Simulation summary

crystal	space group	functional	remark	result	lab value
GaNiFe₆	Fm3̄m, cubic	DFT (r2SCAN)	-	calculated band gap E_g 0.0 eV	-
Ir₅CaB₄	Fmm2, orthorhombic	DFT (PBE)	-	theoretical density 11.51 g cm⁻³; decomposition energy (negative if stable) 126 meV/atom; cohesion energy 6.67 eV/atom; total DOS at the Fermi energy 0.55 per eV per atom	-
MgAl2O4 spinel	Fd-3m	hybrid DFT (HSE06)	-	volume 9 Å³/atom	volume = 9.42 Å³/atom (diffraction)
InAuTe₂	P4̄2m, tetragonal	r2SCAN+rVV10	-	theoretical density 7.10 g cm⁻³; cohesion energy 3.12 eV/atom	-
Rb2SmSc2SbO8	P-1	r2SCAN+rVV10	-	theoretical density 4.52 g cm⁻³	-
ZnAl2S4	P3m1	DFT (r2SCAN)	-	volume 20 Å³/atom	ZnAl2S4 (Fd-3m): volume = 17.88 Å³/atom (diffraction)
YPdAuGe2	I-4m2	DFT (r2SCAN)	-	net magnetization 0.0 μB per atom	-
Zn₂Ru₆Li₃P₆	I4/mmm, tetragonal	DFT (r2SCAN)	-	theoretical density 6.29 g cm⁻³; decomposition energy (negative if stable) 34 meV/atom; cohesion energy 4.50 eV/atom; total DOS at the Fermi energy 0.38 per eV per atom	-
Ni3V2S6	R-3	DFT (r2SCAN)	-	net magnetization 0.2 μB per atom	-
Rh2ZrIn	Fm-3m	DFT (PBE)	-	volume 17 Å³/atom	-
VFeO₃	R3c, rhombohedral	a study of an altermagnet's splitting in HSE06 (with r2SCAN+U's k-mesh correction)	from a coarse k-mesh	HSE06 mean altermagnetic band splitting 0.046 eV	-
Mn₂LaAgO₆	Imma, orthorhombic	DFT (PBE)	-	ΔE_f -1.7 eV/atom	-